Calculated properties

Ca2N in R-3m, +0.75% biaxial strain in the (0001) plane / PET-OMAD-S (machine-learned potential) / lowest optical phonon at the zone centre (negative if imaginary): 174.5 cm⁻¹
Ti₃VCN₃ in P4mm / SevenNet-l3i5 (machine-learned potential) / shear modulus (Hill average): 143.6 GPa / Young's modulus (Hill average): 368.1 GPa / elastic constant C11: 439.6 GPa / elastic constant C12: 204.8 GPa / elastic constant C13: 169.5 GPa / elastic constant C33: 570.9 GPa
alpha-boron in R-3m, -3% biaxial strain parallel to (0001) / r²SCAN0 / computed band gap: 2.1 eV [measured: unstrained B (β-rhombohedral, R-3m): band gap = 1.5 eV (approximate)]
Pb in Fm-3m / MEAM (force field) / volume: 30 Å³ per atom [measured: volume = 30.33 Å³/atom (diffraction)]
Ru₂IrNi in P3m1 / PBEsol / elastic constant C13: 193.2 GPa / elastic constant C33: 566.1 GPa / elastic constant C44: 113.4 GPa / Drude plasma energy (mean over directions): 6.746 eV / Drude plasma energy (in the basal plane): 7.001 eV / Drude plasma energy (along c): 6.203 eV
AgIr in P4/mmm / vdW-DF-cx / net moment: 0.1 μB per atom
MgTiS₃ in R-3 / PBEsol / hole mass (harmonic mean over directions): 0.468 m_e
Cd₂HgS₂Se in I-4m2 / PET-MAD-S 1.6 (machine-learned potential) (remark: without LO-TO splitting) / top optical phonon: 264 cm⁻¹
Zr₂TaSbN₄ in P-6m2 / r2SCAN / volume: 13 Å³ per atom
AgInTe2 in I-42d / r2SCAN / energy of formation: -0.4 eV per atom [measured: formation enthalpy = -123 kJ/mol]
LaZn in Pm-3m / PBEsol / density of states within about 0.2 eV of the Fermi level: 0.994 states/eV per atom / mean Fermi velocity: 4.447 10⁵ m/s / shear modulus (Hill average): 27.05 GPa / Young's modulus (Hill average): 69.41 GPa / elastic constant C11: 73.67 GPa / elastic constant C12: 43.15 GPa
fluorite-type LaH2 in Fm-3m, +3% biaxial strain in the (001) plane, other dimensions held / PBEsol (remark: without LO-TO splitting) / top optical phonon: 901 cm⁻¹
BeZn2S2Se in P3m1 / PBEsol / elastic constant C13: 45.42 GPa / elastic constant C33: 157.2 GPa / elastic constant C44: 32.33 GPa / Poisson's ratio (Hill average): 0.296 / longitudinal speed of sound in a polycrystal: 5.470 km/s / transverse speed of sound in a polycrystal: 2.945 km/s
zinc-blende InSb in F-43m / PBEsol (remark: doubtful) / density: 5.665 g/cm³ [measured: density = 5778 kg/m³, or 5.778 g/cm³ (sphalerite)]
Mg₄PbSi in P4/mmm / LAK / volume: 24 Å³ per atom
galena (lead sulfide), +3% biaxial strain parallel to (111) / WC / energy relative to the unstrained cell: 11.59 meV/atom / mean in-plane stress, positive in tension: 2.329 GPa